First-principles data

| Compound | Space group | System | Functional | Result | observed |
|---|---|---|---|---|---|
| LuB2C2 | I4/mcm | - | LAK | volume 10 Å³/atom | LuB2C2 (P4/mbm): volume 9.76 Å³/atom (diffraction) |
| In5ScN6 | P31m | - | GFN1-xTB (tight binding) | volume 15 Å³/atom | - |
| HfSn2SiO8 | Cmm2 | - | MS0 | harmonic average of the effective mass of holes over crystal directions 1.700 m_e | - |
| CaWO4 (calcium tungsten oxide) | I4_1/a | uniaxially strained by -1.5% along [001] | SevenNet-l3i5 (machine-learned potential) | lowest ω_opt(Γ) (< 0 if imaginary) 71.51 cm^-1 | - |